Q: What does GGA-PBE give for Ba2ZnOsO6 (space group Fm-3m)?
A: The density of states N(E) averaged over approximately EF ± 0.2 eV is 0.466 states/eV per atom, the spin polarisation in the vicinity of the Fermi level is 94.06 % and the maximum local spin moment is 1.233 Bohr magnetons.

Q: What does SevenNet-0 (machine-learned potential) give for LuScTa2O8 (space group Cm)?
A: The atomic volume is 13.2 Å3/atom.

Q: What does GGA-PBE give for MgCoO₂ (space group P3m1) (remark: not the ground state)?
A: The stiffness matrix element C44 is 34.00 GPa and the maximum local spin moment is 2.525 Bohr magnetons.

Q: What does PET-OMat-S (machine-learned potential) give for ordered Sc₀.₅Al₀.₅N (space group Cm) (-3% strain applied along the [001] axis)?
A: The elastic strain energy is 1.618 meV/atom and the uniaxial stress σ (positive in tension) is -1.255 GPa.

Task: estimate the r2SCAN+D3(BJ) result for Hf2ZrTiS2Se6 (space group Cm) (+1.5% biaxial strain in the (100) plane).
Answer: first-shell Hf bond distance (max.) 2.672 Å and ε⊥ (normal to the (100) plane) -0.721 %

Task: estimate the GGA-PBE result for IrCo₂ (space group C2/c) ((001) in-plane biaxial strain of -2.25%, no out-of-plane cell relaxation) (remark: doubtful).
Answer: density of states N(E) averaged over approximately EF ± 0.2 eV 1.432 states/eV per atom and elastic strain energy 22.80 meV/atom

Q: What does SevenNet-l3i5 (machine-learned potential) give for CuZnO₂ (space group R3̄m)?
A: The atomic volume is 9.9 Å3/atom.

Q: What does GGA-PBE give for Co₇Pd₃ (space group P3m1)?
A: The atomic volume is 12.4 Å3/atom.

Task: estimate the GGA-PBEsol result for Fe2CoPd (space group P4/mmm) (-3.6% uniaxial strain along [001]).
Answer: unit cell dimension a 2.735 Å, lattice parameter c 6.428 Å, crystallographic density Dx 9.566 g cm⁻³, mean distance to the closest neighbouring atom 2.464 Å, shortest Fe–neighbor distance in the first coordination shell 2.411 Å and first-shell Fe bond distance (max.) 2.878 Å

Task: estimate the r2SCAN meta-GGA result for Ba₃La₂Bi₃ (space group P4̄m2).
Answer: density of states N(E) averaged over approximately EF ± 0.2 eV 1.137 states/eV per atom

Task: estimate the rev-vdW-DF2 result for W₂Ta₂Se₃Te₅ (space group P3m1).
Answer: formation energy from the elements -0.35 eV per atom

Q: What does GGA-PBEsol give for Y₂ScInN₄ (space group P2/m) (-1.5% (010) biaxial strain)?
A: The lowest zone-centre optic mode frequency (negative when imaginary) is 114.7 cm⁻¹.

Q: What does rSCAN give for NaLiO2 (space group P63/mmc) (remark: doubtful)?
A: The hole conductivity effective mass (directional harmonic mean) is 2.309 m_0.

Q: What does GGA-PBEsol give for ZnMn₂Se₄ (space group Fd3̄m) (-1.5% (001) biaxial strain)?
A: The atomic volume is 20.2 Å3/atom.

Task: estimate the PET-OMAD-S (machine-learned potential) result for In₂Ga₂NSb₃ (space group R3m) (remark: without LO-TO splitting).
Answer: ω_max(Γ) 570 cm⁻¹

Q: What does SevenNet-0 (machine-learned potential) give for Sb₂GaAs₃ (space group P3m1)?
A: The formation energy from the elements is -0.04 eV per atom.

Q: What does PBE+D3(BJ) give for S (space group P3₁21) (+1.6% (112̄0) biaxial strain)?
A: The elastic strain energy is 2.499 meV/atom and the average in-plane stress (σxx + σyy)/2 (tensile > 0) is 1.100 GPa.

Task: estimate the r2SCAN meta-GGA result for vacancy-ordered double perovskite Cs2SnCl6 (space group Fm-3m) (+1.2% biaxial strain in the (001) plane).
Answer: electron effective mass m* 0.63 m_0

Q: What does GGA-PBE give for YSc₂InN₄ (space group I4̄m2) (remark: without LO-TO splitting)?
A: The ω_max(Γ) is 490 cm⁻¹.

Q: What does PET-MAD-S 1.6+D3(BJ) (machine-learned potential) give for Hf₃S₄Se₂ (space group P3m1)?
A: The formation energy from the elements is -1.78 eV per atom.

Q: What does SevenNet-l3i5 (machine-learned potential) give for SmO (space group Fm3̄m) (under an applied pressure of 12 GPa) (remark: without LO-TO splitting)?
A: The ω_max(Γ) is 316 cm⁻¹.

Q: What does PW91 give for RuCuAl₄ (space group P4/nmm) (+1% (001) biaxial strain)?
A: The atomic volume is 16.8 Å3/atom.

Experimentally, PbSnO3 (Fd-3m) has a volume of 15.39 Å³/atom (diffraction).
Task: estimate the GGA-PBEsol result for PbSnO₃ (space group Amm2).
Answer: atomic volume 14.2 Å3/atom

Task: estimate the GGA-PBE result for BaPd₂P₂ (space group P4/mmm).
Answer: formation energy from the elements -0.83 eV per atom

Task: estimate the SCAN result for InAl3N4 (space group Cm) (on the lattice of GaAl3N4).
Answer: calculated min. direct gap 3.441 eV

Q: What does HSE06@PBE give for TeF₄ (space group P2₁2₁2₁) (shear strain of +3% between the [001] and [010] directions)?
A: The calculated min. direct gap is 5.213 eV.

Task: estimate the GGA-PBE result for TaIrSi₂ (space group Pmn2₁) ((001) in-plane biaxial strain of +3%, no out-of-plane cell relaxation).
Answer: density of states N(E) averaged over approximately EF ± 0.2 eV 0.453 states/eV per atom, elastic strain energy 34.16 meV/atom and average in-plane stress (σxx + σyy)/2 (tensile > 0) 11.63 GPa

Q: What does GGA-PBEsol give for SrCaZr₂O₆ (space group Pmm2)?
A: The atomic volume is 14.1 Å3/atom.

Task: estimate the DFT-LDA result for PbSiCSn (space group Pmm2) (constrained to the GeSiCSn lattice).
Answer: density of states N(E) averaged over approximately EF ± 0.2 eV 0.259 states/eV per atom and mean Fermi speed 8.547 10⁵ m/s

Q: What does WC give for Co7Ni (space group Pmm2) (-1.5% biaxial strain in the (001) plane)?
A: The magnetization M is 1.46 μ_B/atom.

Experimentally, unstrained InSb (F-43m) has a volume of 33.85 Å³/atom (diffraction).
Task: estimate the AM05 result for wurtzite InSb (space group P6₃mc) (-2% (0001) biaxial strain).
Answer: atomic volume 34.4 Å3/atom

Q: What does PBE+D3 give for NaLaPI (space group P4/mmm)?
A: The atomic volume is 29.4 Å3/atom.